Crystal	Symmetry	System	lab value	Functional	Remark	Result
LaY7O12	I212121	-	-	r²SCAN	-	cv at 298 K 0.427 J/g·K
PdNdKO₃	C2/m, #12	-	-	r²SCAN	-	square root of the a-axis mean-square displacement of K at 298 K 0.103 Å; rms displacement of K along the b axis at 298 K 0.125 Å; root mean square atomic displacement (K, ∥ c, 298 K) 0.106 Å; square root of the a-axis mean-square displacement of Nd at 298 K 0.062 Å; rms displacement of Nd along the b axis at 298 K 0.071 Å; root mean square atomic displacement (Nd, ∥ c, 298 K) 0.091 Å
Ba8In8O19	Cm	-	-	r²SCAN	-	refractive index n for polarisation along θ = 86° from z, φ = 180° from x 2.056; refractive index n for polarisation along θ = 4° from z, φ = 0° from x 2.110; refractive index nb (E ∥ b) 2.119
inverse spinel Zn2SnO4	Imma	electrons	-	HSE06 + spin-orbit coupling	-	(S²σ/τ)_max at room temperature 2.1 ×10¹⁰ W/(m K² s); (S²σ/τ)_max at T = 600 K 5.9 ×10¹⁰ W/(m K² s); (S²σ/τ)_max at T = 900 K 11 ×10¹⁰ W/(m K² s)
PtLa₂O₄	Cmce, #64	-	-	r2SCAN + spin-orbit coupling	The undoped crystal's own electrons and holes change the coefficient by 10 μV/K or more up to 10¹⁸ per cm³ at 600 K and up to 10²⁰ at 900 K, and the second set's often at heavier doping and lower temperature too. Those values, of which some even have their sign reversed, hang on the gap, and on giving electrons and holes the same relaxation time. r2SCAN usually makes a gap too narrow. HSE06 gives these bands a gap of 1.76 eV	intrinsic thermopower at 600 K with a scattering rate proportional to the density of states -555 μV/K; intrinsic thermopower at 900 K with a scattering rate proportional to the density of states -410 μV/K
AlAgO₂	R3m, #160	-	AlAgO2 (3-layer polytype, R-3m): highest zone-centre phonon 711 cm⁻¹ (powder, Raman)	r²SCAN	has imaginary modes; without LO-TO splitting	highest phonon wavenumber at q = 0 (without LO–TO splitting) 680 cm^-1
Ge₂TeSe	R-3m, #166	Ge 3d5/2 core level	-	HSE	-	binding energy relative to the valence band maximum 29.69 eV
HfScAgS₄	Imma, #74	p-type transport	-	r2SCAN + spin-orbit coupling	The undoped crystal's own electrons and holes change the coefficient by 10 μV/K or more up to 10¹⁸ per cm³ at 900 K, and the second set's often at heavier doping and lower temperature too. Those values hang on the gap, and on giving electrons and holes the same relaxation time. r2SCAN usually makes a gap too narrow. HSE06 gives these bands a gap of 1.55 eV	Seebeck coefficient α for a doping density of 1e+18/cm³ at 900 K 607 μV/K; Seebeck coefficient α for a doping density of 1e+19/cm³ at 900 K 492 μV/K; Seebeck coefficient α for a doping density of 1e+20/cm³ at 900 K 302 μV/K; Seebeck coefficient α for a doping density of 1e+21/cm³ at 900 K 134 μV/K